- OsTe2, thin film exposing the (010) face, thickness ≈ 13 Å, Se substituted for the outermost Te: DFT (PBEsol) ionization potential 4.88 eV
- RhKF6 (R-3m, No. 166): SevenNet-l3i5 (machine-learned potential) volume 15.8 Å³/atom
- chalcopyrite CuBSe2, Zn-on-B substitution, 1-in-8 replacement: PET-OMat-S+D3(BJ) (machine-learned potential) substitution energy -1.06 eV
- BiAgSr (P6_3mc, No. 186), (11-20) slab, thickness t = 4.9 Å: r2SCAN meta-GGA ionization potential 3.60 eV
- ZnCuAgY3Mg3 (P3, No. 143), In-on-Zn substitution, 1-in-6 replacement: r2SCAN meta-GGA substitution energy -0.52 eV
- antifluorite K2Po: r2SCAN meta-GGA volume 48.7 Å³/atom
- TaNbSn (I4mm), (100) surface, 5.3 Å film: DFT (PBEsol) surface energy 2.35 J/m2
- ordered In1.5Ga0.5NAs (Cm, No. 8), (010) slab, thickness t = 3.8 Å: DFT (PBEsol) surface energy 0.48 J/m2
- ordered CdS0.5Te0.5 (I-42d, No. 122): HSE06 hybrid DFT formation energy -0.64 eV/atom
- hafnon (HfSiO4), Na-on-Hf substitution, Na doping level: 16.7%: r2SCAN meta-GGA lattice constant a 6.573 Å, lattice constant c 6.069 Å, mean distance from the doped site to its 8 nearest neighbours 2.350 Å, change in volume per atom 2.262 %
- SrRhO6I (P312): DFT (PBEsol) (remark: without LO-TO splitting) highest zone-center phonon 654 cm-1
- IrRh3 (I4/mmm): HSE06 hybrid DFT density of states within about 0.2 eV of the Fermi level 0.836 states/eV per atom, mean Fermi velocity 6.338 10⁵ m/s
- Bi4AuPd (P2_1/c, No. 14), (001) slab, thickness t = 10.2 Å: r2SCAN+SOC (remark: doubtful: it includes the strain energy of another functional's geometry) surface energy 0.36 J/m2
- Sn4ZrHf2Au4 (Fmm2, No. 42), Zn-on-Sn substitution (site 1 of 2), 1-in-12 replacement: DFT (PBEsol) substitution energy 1.67 eV
- Al2ZnSc3 (P4/mmm, No. 123), (110) slab, thickness t = 4.6 Å: r2SCAN+rVV10 density of states within about 0.2 eV of the Fermi level 0.887 states/eV per atom
- RbSe (P31m, No. 157): r2SCAN meta-GGA calculated widest gap near the Fermi level 1.233 eV, calculated gap between filled and empty levels 1.233 eV
- AlAuNb (P6_3/mmc, No. 194): r2SCAN meta-GGA formation energy -0.33 eV/atom
- CoScGe (P-62m, No. 189), (10-10) slab, thickness t = 11.0 Å: DFT (PBEsol) mean distance to the nearest neighbour 2.500 Å, distance between the film's outermost nuclei 9.865 Å, shortest distance between two atoms 2.345 Å
- VHf2NbO8 (Cmm2), neutral Hf vacancy (site 2 of 2), 24-atom cell, from the pure elements: DFT (PBEsol) (remark: doubtful) formation energy 7.09 eV
- Sn2VBaF8 (P-1, No. 2): r2SCAN meta-GGA largest spin moment on one atom 2.406 μB
- AlGaNP (Cm, No. 8), Sb-on-P substitution (site 2 of 3), 1-in-9 replacement: r2SCANh+SOC calculated widest gap near the Fermi level 0.475 eV, calculated gap between filled and empty levels 0.475 eV
- D019 Ir3Mo, (0001) slab, thickness t = 6.6 Å: r2SCAN+SOC work function 5.40 eV
- CsSnFBr2 (P21/m), (010) surface, 13.1 Å film: DFT (PBEsol) (remark: doubtful: the cells may differ in a second way, such as a distortion that only some of them made, so their differences needn't come from the stated change) ionization potential 5.29 eV
- FeSb2O6 (P42/mnm), neutral O vacancy (site 1 of 2), 36-atom cell: DFT (PBEsol) density of states within about 0.4 eV of the Fermi level 0.251 states/eV per atom, spin polarisation near the Fermi level -68.96 %, net spin moment of the cell 17.15 μB, largest spin moment on one atom 3.624 μB
- Ga2ZnPdSc4 (R-3m, No. 166): r2SCAN meta-GGA volume 18.4 Å³/atom
- Pd2Ni3Fe3 (Cmmm, No. 65): optPBE-vdW (remark: doubtful: it includes the strain energy of another functional's geometry) energy of mixing from Fe3Pd5 and Fe3Ni5 in the Cmmm structure 28.69 meV/atom
- CuPd2Mg (I4/mmm, No. 139), Cd-on-Pd substitution (site 1 of 2), 1-in-16 replacement: BEEF-vdW density of states within about 0.4 eV of the Fermi level 0.272 states/eV per atom
- Ni2FeNb (I4/mmm, No. 139), Zr-on-Nb substitution, 1-in-9 replacement: r2SCAN meta-GGA lattice constant a 3.662 Å, lattice constant c 7.476 Å, mean distance from the doped site to its 12 nearest neighbours 2.646 Å, change in volume per atom 0.790 %
- TaPO5 (P4/nmm), As substituting for P, 1 in 8: DFT (PBEsol) substitution energy 4.18 eV
- tetragonal VLaO4, Zn-on-vanadium substitution, 1-in-6 replacement: HSE06 hybrid DFT calculated widest gap near the Fermi level 2.898 eV, calculated gap between filled and empty levels 1.126 eV, net spin moment of the cell 3 μB, largest spin moment on one atom 0.618 μB [observed: VLaO4 (P21/c): optical gap 3.4 eV (roughly, from a Tauc plot that assumes an indirect gap, at room temperature, by diffuse reflectance, on a polycrystal)]
- Ag2YSr2 (P4/mbm, No. 127), Au-on-Ag substitution, 1-in-12 replacement: rev-vdW-DF2 (remark: doubtful: it includes the strain energy of another functional's geometry) substitution energy -1.14 eV
- Y2Se2Te (Immm), (100) surface, 8.4 Å film: HSE12 calculated smallest direct gap 2.165 eV